DFT results

Ga3PAsSb [Cm], (010) surface, 8.2 Å film; PBE+D3(BJ); ionization energy: 4.94 eV
GaAlN₂ [P3m1], (112̄0) surface, d_slab = 9.4 Å; DFT-PBEsol; electron affinity: 3.39 eV
PtSSe [P21/m], sheet, 2 layers; PBE+D3(BJ); calculated band gap: 0.46 eV
LiNbO3-type InFeO₃ [R3c], Cd substituting for Fe (Cd(Fe)), Cd doping level: 12.5%; revTPSS (remark: not the ground state); density of states within about 0.4 eV of the Fermi level: 0.195 states/eV per atom; spin polarisation near the Fermi level: 54.85 %; net spin moment of the cell: 34 μB; largest spin moment on one atom: 4.024 μB
WMoO₆ [P4mm], neutral O monovacancy (V(O)) (next to 1 Mo), 32-atom supercell, referenced to the pure elements; DFT-PBE (remark: doubtful: it includes the strain energy of another functional's geometry); defect formation energy: 2.60 eV
Y₂GeSiO₇ [Cm], neutral O monovacancy (V(O)) (site 5 of 5), 33-atom supercell, referenced to the pure elements; DFT-PBEsol (remark: doubtful: it includes the strain energy of another functional's geometry); defect formation energy: 6.16 eV
WSSe, neutral Se monovacancy (V(Se)) in a sheet, supercell size: 36 atoms; r2SCAN+D3(BJ)-ATM (remark: doubtful); electron affinity: 3.96 eV
ScAlN2 [P3m1]; DFT-PBE; calculated band gap: 3.16 eV
GaAlAs2 [P2/m], neutral Al vacancy, 32-atom cell; DFT-PBE; calculated gap between filled and empty levels: 0.000 eV
cubic GaAs, Te substituting for As (Te(As)), on 1 of 16 sublattice sites; DFT-PBE; lattice constant a: 5.822 Å; mean distance from the doped site to its 4 nearest neighbours: 2.737 Å; change in volume per atom: 2.835 %
In₃Ga₅N₈ [P3m1]; PET-OMat-S (machine-learned potential); shear modulus (Hill average): 78.45 GPa; Young's modulus (Hill average): 199.0 GPa; elastic constant C11: 251.7 GPa; elastic constant C12: 90.08 GPa; elastic constant C13: 76.99 GPa; elastic constant C33: 299.4 GPa
Sc₅GaN₆ [C2/m], (100) surface, d_slab = 13.5 Å; DFT-PBE; surface energy: 1.06 J/m2
rock-salt YBi; PET-OMat-S (machine-learned potential); volume: 31.9 Å³/atom
body-centered cubic Nb, neutral H interstitial (Hᵢ), supercell size: 32 atoms; r2SCAN+SOC; density of states within about 0.4 eV of the Fermi level: 1.264 states/eV per atom
SiGe [C2/m], (001) surface, H-terminated 20.1 Å slab; DFT-r2SCAN (remark: doubtful: it includes the strain energy of another functional's geometry); surface energy relative to the bulk and H2 molecules: 0.376 J/m²
MoAs [P6₃/mmc], P substituting for As (P(As)), P doping level: 25%; DFT-PBEsol; lattice constant a: 3.276 Å; lattice constant c: 13.26 Å; mean distance from the doped site to its 6 nearest neighbours: 2.443 Å; change in volume per atom: -2.844 %
GeSi4 [Imma], neutral Si vacancy (site 2 of 4), 30-atom cell, Ge-rich; PET-OMat-S (machine-learned potential); defect formation energy: 3.14 eV
K2SnBr6 [P21/c], Se substituting for Br (site 3 of 3), 8.33% Se; DFT-PBEsol; net spin moment of the cell: 1 μB; largest spin moment on one atom: 0.459 μB
NbWS₄ [P6̄m2], Ta substituting for Nb (Ta(Nb)), on 1 of 4 sublattice sites; PBE+D3(BJ); lattice constant a: 3.224 Å; lattice constant c: 12.00 Å; mean distance from the doped site to its 6 nearest neighbours: 2.447 Å; change in volume per atom: 0.156 %
BaTi2As2O [P4/mmm], neutral Ti interstitial, 24-atom cell; DFT-PBEsol; largest shift of a host atom: 0.618 Å
CoTiO3 [R-3], Hf substituting for Ti, 1 in 8; PW91; net spin moment of the cell: 24 μB; largest spin moment on one atom: 2.587 μB
NaH [Fm3̄m]; PET-OMat-S (machine-learned potential); volume: 14.1 Å³/atom; vs expt.: volume 14.53 Å³/atom (diffraction)
Cd2Zn2Sn3GeO12 [R3]; DFT-HSE06; calculated band gap: 3.03 eV
AuIn₂Sb₂ [P2/c], (001) surface, d_slab = 5.7 Å; DFT-PBEsol; surface energy: 0.39 J/m2